Calculated properties

| formula | space group | case | theory | remark | result | observed |
|---|---|---|---|---|---|---|
| Cu3Bi3Sn2 | No. 99 | - | DFT-PBE | - | near-Fermi-level density of states (DOS, window half-width ≈ 0.2 eV) 0.476 states/eV per atom | - |
| ordered W0.5Mo0.5N | No. 9 | under biaxial strain of -3% in the (001) plane, other dimensions fixed | MACE-MPA-0 (machine-learned potential) | doubtful | strain energy 67.94 meV/atom; average in-plane stress (tensile positive) -40.28 GPa | - |
| cubic K2SiF6 | - | +3% [111] uniaxial strain, lateral dimensions fixed | HSEsol | - | calculated lowest direct bandgap 9.587 eV | unstrained K2SiF6 (Fm-3m): optical gap = 9.6 eV (powder, 7.3 K, exciton peak in synchrotron VUV luminescence excitation spectrum) |
| CuAu-ordered GaAlAs2 | P-4m2 | -1% biaxial strain in the (001) plane | PBEsol+D3 | - | hole effective mass mh* harmonically averaged over directions 0.133 m_e | - |
| KAg2TaS4 | No. 121 | - | DFT (LDA) | - | conduction-band effective mass 0.55 m_e | - |
| ordered Hf0.5Zr0.5O2 | No. 119 | +4.5% shear deformation between [110] and [001] | r2SCAN+D3(BJ)-ATM | - | strain energy 2.013 meV/atom; shear stress τ 1.046 GPa | - |
| AuBS2 | I-42d | - | RPBE | - | calculated energy band gap 1.6 eV | - |
| Pr2CoTiO6 | No. 225 | - | DFT (r2SCAN) | - | total DOS at the Fermi energy 1.804 states/eV per atom; spin polarisation in the vicinity of the Fermi level 100 %; maximum spin magnetic moment on a single atom 2.186 μB | - |
| ordered WS0.75Se1.25 | No. 156 | - | GFN1-xTB (tight binding) | - | conduction-band effective mass 0.77 m_e | - |
| ordered Cd0.75Zn0.25S | No. 6 | +1% (001) biaxial strain | DFT-PBEsol | - | hole effective mass mh* harmonically averaged over directions 0.312 m_e; strain energy 1.324 meV/atom; average in-plane stress (tensile positive) 1.076 GPa | - |
| ordered Ge0.25Si0.75O2 | No. 143 | - | DFT (r2SCAN) | - | hole effective mass mh* harmonically averaged over directions 1.906 m_e | - |
| LaYCu2Sb4 | No. 99 | +2.4% [100] uniaxial strain, lateral dimensions fixed | DFT (r2SCAN) | - | near-Fermi-level density of states (DOS, window half-width ≈ 0.2 eV) 0.315 states/eV per atom; strain energy 5.436 meV/atom; σ_uniaxial (tensile > 0) 2.917 GPa | - |